compound	symmetry	case	functional	remark	result	measured
NaSc3HgSb4	No. 215	-	PBE0	-	calculated electronic band gap 1.7 eV	-
ZrHf5C3N3	No. 8	-	PET-MAD-S 1.6 (machine-learned potential)	-	volume 12 Å³ per atom	-
Mo2SeTe3	P3m1	neutral Te vacancy (site 2 of 6), 36-atom cell, from the pure elements	LDA	doubtful: it includes the strain energy of another functional's geometry	formation energy E_f 2.2 eV	-
L12 MnPt3	Pm-3m	-	PBE	-	volume 15 Å³ per atom	volume 14.83 Å³/atom (diffraction)